Ba(NO3)Cl (Pnma) by DFT (r2SCAN) -> volume per atom 16 Å³ per atom; vs expt.: volume 16.41 Å³/atom (302 K, diffraction)
Pd<sub>2</sub>PoO<sub>4</sub> (#88) by DFT (r2SCAN) -> electron occupation of the 4d subshell per palladium atom 8.6, VBM-referenced center of mass of the occupied Pd 4d partial DOS -2.86 eV, electron occupation of the 6p subshell per polonium atom 1.7, VBM-referenced center of mass of the occupied Po 6p partial DOS -6.09 eV, electron occupation of the 2p subshell per oxygen atom 4.8, VBM-referenced center of mass of the occupied O 2p partial DOS -4.92 eV
RuIr<sub>3</sub>O<sub>8</sub> (#71) by hybrid DFT (HSE06) -> magnitude of the largest Ru magnetic moment within atomic spheres 1.00 μ_B, magnitude of the largest Ir magnetic moment within atomic spheres 0.34 μ_B, magnitude of the largest O magnetic moment within atomic spheres 0.10 μ_B
SrMgPt2Ge2 (P-3m1) by DFT (r2SCAN) (remark: metallic, and in good metals electrons carry most of the heat) -> B/G ratio 2.41, compressional wave velocity 3.96 km s⁻¹, v<sub>t</sub> 2.05 km s⁻¹, average elastic wave velocity v<sub>m</sub> 2.29 km s⁻¹, T<sub>D</sub> 251 K, minimum lattice thermal conductivity κ<sub>min</sub> 0.61 W/m-K
Mn<sub>5</sub>Ge<sub>3</sub> (#193) by DFT (r2SCAN) -> avg. Bader vol. (Mn) 12.2 Å3, avg. Bader vol. (Ge) 17.1 Å3
CsAgSiF<sub>6</sub> (#149) by DFT (r2SCAN) -> NN Si–F separation 1.70 Å, NN Ag–F separation 2.45 Å, NN Cs–F separation 3.00 Å
Ba<sub>3</sub>In<sub>4</sub>Ge<sub>4</sub> (#71) by DFT (r2SCAN) -> reflectance at a wavelength of 450 nm 57 %, reflectance at a wavelength of 550 nm 55 %, reflectance at a wavelength of 633 nm 58 %, reflectance at a wavelength of 650 nm 59 %
Hf<sub>8</sub>Sb<sub>2</sub>As (#12) by DFT (r2SCAN) -> avg. Bader vol. (Hf) 19.7 Å3, avg. Bader vol. (Sb) 29.4 Å3, avg. Bader vol. (As) 25.0 Å3
Mn2Ni4Zn2C (I4/mmm) by DFT (r2SCAN) -> DOS at E<sub>F</sub> 0.20 per eV per atom
BaGeF (#166) by hybrid DFT (HSE06) -> computed E<sub>g</sub> 0.1 eV
BaSrNb<sub>4</sub>O<sub>12</sub> (#123) by r²SCAN shifted to the HSE06 gap -> long-wavelength limit of the optical refractive index n<sub>∞</sub> 2.27, electronic part of the relative permittivity (ε<sub>el</sub>) 5.15, optical constant n at 589 nm 2.39, birefringence in the long-wavelength limit 0.000, birefringence Δn at 589 nm 0.000, Abbe no. 14; vs expt.: Ba0.5Sr0.5Nb2O6 (alloy, P4bm): refractive index 2.2734 (single crystal, at 632.8 nm, along c), size of the birefringence 0.039 (single crystal, at 632.8 nm, 298 K)
Er(IO<sub>3</sub>)<sub>3</sub> (#14) by DFT (r2SCAN) -> elastic modulus c<sub>44</sub> 22.0 GPa, elastic modulus c<sub>55</sub> 36.0 GPa, elastic modulus c<sub>66</sub> 16.3 GPa, elastic modulus c<sub>15</sub> 7.3 GPa, elastic modulus c<sub>25</sub> 1.9 GPa, elastic modulus c<sub>35</sub> 2.8 GPa